DFT results

## nickel
PW91 results
mean density of states in a window of roughly ±0.2 eV centred on E_F: 1.678 states/eV per atom
⟨v_F⟩: 2.813 10⁵ m/s
spin polarization near the Fermi level: -79.33 %
largest single-site spin moment (m_max): 0.676 Bohr magnetons
expt.: ordered moment 0.6 μB (for Ni, reduced to saturation at 0 K)

## PdS2 (space group P-3m1)
optB88-vdW results
mean density of states in a window of roughly ±0.2 eV centred on E_F: 0.325 states/eV per atom
⟨v_F⟩: 4.235 10⁵ m/s

## PtRhAl2 (space group P4/mmm), at 12 GPa
PBEsol results
mean density of states in a window of roughly ±0.2 eV centred on E_F: 0.389 states/eV per atom

## In2GaTe2Se (space group Immm, #71), at a pressure of 3 GPa
r2SCAN results
mean density of states in a window of roughly ±0.2 eV centred on E_F: 0.327 states/eV per atom